Calculated properties

According to r2SCAN+rVV10, Sn4Se3SC4N4F4 (space group Pm) has a mean atomic volume of 20.1 Å3/atom. According to vdW-DF3-opt2, In2PAs (space group P4/mmm) has a mean atomic volume of 22.1 Å3/atom. According to DFT-PBEsol, Hg1 Na1 S1 (space group C2/m, #12) has a mean atomic volume of 25.3 Å3/atom. According to MACE-MPA-0 (machine-learned potential), Ga4 Sc1 V2 (space group I4/mmm, #139) has a mean atomic volume of 15.5 Å3/atom. According to DFT (r2SCAN), H6 Ni1 Sb1 (space group R-3, #148) (3 GPa) has a mean atomic volume of 8.8 Å3/atom. At the DFT-PBEsol level, Gd1 Mn1 Si1 (space group P4/nmm, #129) shows a mean atomic volume of 17.9 Å3/atom. According to DFT (r2SCAN), Ir2Ni4Sn2C (space group P4/mmm) has a mean atomic volume of 13.0 Å3/atom. According to DFT-PBEsol, Rh6 Ti7 (space group R-3m, #166) has a mean atomic volume of 15.0 Å3/atom. At the hybrid DFT (HSE06) level, Hf3Zr3PtSb2 (space group P-62m) (+1% biaxial strain in the (0001) plane) shows a mean atomic volume of 21.7 Å3/atom. According to DFT (r2SCAN), Al1 Mg2 Zn1 (space group P4mm, #99) has a mean atomic volume of 18.4 Å3/atom. At the DFT-PBEsol level, ordered Mg0.5Cd0.5Se (space group Amm2, #38) ((100) biaxial strain, ε = +1%) shows a mean atomic volume of 28.5 Å3/atom. According to PET-OMAD-S (machine-learned potential), Ag1 C2 K1 N2 (space group R-3m, #166) (uniaxial strain ∥ [1-100]: -3%) has a mean atomic volume of 23.1 Å3/atom. In the lab, unstrained Ag1 C2 K1 N2 (P-31c) shows a volume of 23.02 Å³/atom (diffraction). At the DFT (LDA) level, Pt6Te5S (space group R32) shows a mean atomic volume of 20.1 Å3/atom. According to r2SCAN+SOC, Ag2 Al1 Pd4 Zn1 (space group P4/mmm, #123) has a mean atomic volume of 15.0 Å3/atom. At the DFT (r2SCAN) level, As3 Bi1 Ga5 N1 (space group R3m, #160) shows a mean atomic volume of 22.0 Å3/atom. According to DFT (r2SCAN), Al2 Lu1 Pt2 (space group P4/nmm, #129) (uniaxial strain ∥ [110]: -2%) has a mean atomic volume of 17.6 Å3/atom. At the DFT-PBEsol level, As2 Cd1 K4 (space group R-3m, #166) shows a mean atomic volume of 37.4 Å3/atom. Experiment gives it a volume of 38.42 Å³/atom (diffraction). At the r2SCAN+rVV10 level, F2 H18 N2 Pd1 Sn6 (space group C2/m, #12) (6 GPa) shows a mean atomic volume of 10.8 Å3/atom. According to DFT (r2SCAN), O1 S3 Sc2 Sr1 (space group Cmc21, #36) ((001) biaxial strain, ε = +2.25%) has a mean atomic volume of 20.2 Å3/atom. According to DFT-PBEsol, antiperovskite Ba3SnO (space group Pm-3m, #221) ((110) biaxial strain, ε = +1.2%) has a mean atomic volume of 31.8 Å3/atom. In the lab, unstrained Ba3SnO (Pm-3m) shows a volume of 32.34 Å³/atom (diffraction). According to PBEsol+U+D3(BJ), Cs2NaTbCl6 (space group Fm-3m) has a mean atomic volume of 29.0 Å3/atom. At the DFT-PBEsol level, SrMnWO6 (space group P312) shows a mean atomic volume of 13.1 Å3/atom. According to SevenNet-l3i5 (machine-learned potential), RuGaF6 (space group R-3) has a mean atomic volume of 12.8 Å3/atom. According to mBEEF, UPdCu4 (space group F-43m) has a mean atomic volume of 13.9 Å3/atom.